Calculated properties

[DFT (PBEsol)] Mo6RhPb in Pm-3: volume = 15.8 Å³ per atom
[BEEF-vdW] La4CoSb2 in Cmmm: volume = 30.3 Å³ per atom
[r2SCAN meta-GGA] Fe3Si (triiron silicide) in P6_3/mmc (remark: doubtful): volume = 11.5 Å³ per atom [lab value: Fe3Si (Fm-3m): volume 11.24 Å³/atom (diffraction)]
[r2SCAN meta-GGA] MgScGa in P6_3/mmc: volume = 19.2 Å³ per atom